r2SCAN+rVV10 predicts that LaIr₃Cu₂ (P6/mmm, #191) has a computed bandgap of 0.00 eV.

r2SCAN+rVV10 gives Zr₂Si₃C₅ (I-4m2, #119) a computed bandgap of 0.00 eV.

HSE06+D3 predicts that TeS2 (R-3m) has a computed bandgap of 0.83 eV.

DFT (LDA) predicts that Ga₆N₂P₃As (P3m1, #156) has a computed bandgap of 0.00 eV.

hybrid DFT (HSE06) predicts that CuHg₂GaTe₃S (Cm, #8) (+1.2% biaxial strain in the (001) plane) has a computed bandgap of 0.68 eV.

hybrid DFT (HSE06) predicts that ordered AuIn₀.₅Al₀.₅Te₂ (I-4, #82) has a computed bandgap of 0.58 eV.

DFT (PBEsol) gives LaNi2In (R-3m) a computed bandgap of 0.00 eV.

DFT (r2SCAN) predicts that La₂Mn₂O₃Te₂ (I4/mmm, #139) (-2.4% biaxial strain in the (100) plane, other dimensions held) has a computed bandgap of 0.91 eV.

WC gives Ga₂SeTe₂ (Imm2, #44) (at 4 GPa) a computed bandgap of 0.81 eV. Experiment gives Ga2SeTe2 (defect zincblende, vacancies without long-range order, F-43m) at ambient pressure a band gap of 1.27 eV (optical transmission and reflectance).

DFT (PBEsol) gives ordered Mg₀.₅Cd₀.₅SiSb₀.₅As₁.₅ (P1, #1) a computed bandgap of 0.75 eV.

hybrid DFT (HSE06) predicts that Pt₂B (I4/mcm, #140) (on the lattice of Co2B) has a computed bandgap of 0.00 eV.

r2SCAN+D3(BJ) gives P₄O₂S₂TeSe (Cm, #8) a computed bandgap of 0.94 eV.